Calculated properties

TiNbC [P3m1], P3m1 order with 25% unlike pairs
functional: SOGGA11
density of states within about 0.4 eV of the Fermi level: 0.812 states/eV per atom
energy relative to the P-3m1 order with 12% unlike pairs: 11.54 meV/atom

Pd-Cu compound Pd6Cu [R-3]
functional: EAM (force field)
bulk modulus: 188 GPa

Mn-Ni-Al compound Mn4NiAl5 [P4/mmm]
functional: v2-sregTM
net magnetic moment: 0.96 μB per atom
experiment: Ni0.2Mn0.8Al (alloy, Pm-3m): saturation moment per atom = 0.62 μB (4 K, vibrating sample magnetometry)

B5P2Bi2Sb [R3m]
functional: r2SCAN
calculated band gap: 0.23 eV

W3MoS2Se4Te2 [P3m1]
functional: rev-vdW-DF2
formation energy: -0.52 eV per atom

Pd-Co-Al compound Pd6CoAl2 [Fmmm], -1% isotropic strain within the (001) plane
functional: PBEsol
volume: 13.8 Å³ per atom

C26H17F2NO4 [P-1], at p = 4 GPa
functional: HSE06+D3(BJ)
remark: doubtful: the cell isn't fully relaxed
calculated band gap: 3.63 eV

rubidium silver platinum fluoride RbAgPtF6 [P312]
functional: PBEsol
elastic constant C33: 20.36 GPa
elastic constant C44: 10.65 GPa
Poisson's ratio (Hill average): 0.356
longitudinal speed of sound in a polycrystal: 2.643 km/s
transverse speed of sound in a polycrystal: 1.250 km/s
elastic Debye temperature: 156.8 K

sodium cadmium vanadium oxide NaCdVO4 [Cmcm]
functional: r2SCAN
net magnetic moment: 0.00 μB per atom

Hf3Si3N8 [R3]
functional: PBEsol
remark: doubtful
mean electron effective mass: 1.03 electron masses

iron iridium palladium silicide Fe4IrPdSi2 [P-4m2]
functional: LDA
remark: doubtful: it relaxed to a cell whose proportions differ from the given one's by over 8%
density of states within about 0.2 eV of the Fermi level: 0.729 states/eV per atom
spin polarisation near the Fermi level: -44.28 %
largest spin moment on one atom: 2.563 μB
magnetocrystalline anisotropy (positive for an easy axis): -0.164 meV/atom
magnetocrystalline anisotropy per volume (positive for an easy axis): -2.261 MJ/m³
orbital moment of the most magnetic element: 0.054 μB

ordered Sr0.5Ca0.5WO4 [I-4]
functional: PET-MAD-S 1.6 (machine-learned potential)
volume: 13.8 Å³ per atom